First-principles data

Crystal & Space group & System & Method & Result & measured \\
\hline
wurtzite BN & - & (10-10) surface, film thickness 8.8 Å & WC & theoretical direct gap E_g,dir 4.606 eV & BN (hexagonal (layered), P63/mmc): smallest direct gap 6.42 eV (film, 300 K, photocurrent excitation spectroscopy) \\
face-centered cubic Ni & - & substitutional Ir impurity, site fraction 1/27 & SevenNet-l3i5 (machine-learned potential) & substitution energy E_sub 0.0 eV & - \\
InSbSeTe2 & #160 & neutral Sb vacancy, supercell size: 35 atoms & LDA & theoretical largest E_g near the Fermi energy 0.224 eV; theoretical energy separation between the highest filled and lowest empty states 0.000 eV & - \\
Nb2Li16N8O & #148 & neutral Cu interstitial, 27-site supercell, all Δμ = 0 relative to the elemental phases & MACE-MPA-0 (machine-learned potential) & E_form 2.6 eV & - \\
ordered CdAl2Se2.5S1.5 & #8 & - & LDA & average volume per atom 21 Å³/atom & - \\
cubic perovskite SnCsI3 & - & - & PBE & a-axis lattice constant 6.282 angstrom; mass density 4.236 g/cm^3; average nearest-neighbor distance 3.401 angstrom; mean Cs–neighbor distance (12 nearest neighbors) 4.442 angstrom & a = 6.219 Å (α, cubic perovskite, high-temperature phase, stable above 426 K) \\
Si5C & #44 & (100) surface, film thickness 3.5 Å & MACE-MPA-0 (machine-learned potential) & surface energy σ 0.9 J m-2 & - \\
KCsSe & #216 & (110) surface, film thickness 8.5 Å & WC & theoretical band gap 1.6 eV & - \\
ordered In0.5Al0.5YN2 & #156 & (11-20) surface, film thickness 3.6 Å & HSE06@PBE & electron affinity χ 2.1 eV & - \\
ordered Zr0.5Ti0.5O2 & #8 & vanadium-for-Ti substitution (4-fold site), x_V = 16.7% & PBEsol & total spin moment m_s of the cell 1 μ_B & - \\
ordered Ge0.5Si0.5O2 & #20 & (110) surface, film thickness 5.0 Å & PBEsol & electron affinity χ 4.3 eV & - \\
Ruddlesden-Popper Ba2PbO4 & I4/mmm & - & r²SCAN & theoretical band gap 1.5 eV & band gap 1.45 eV (powder, diffuse reflectance) \\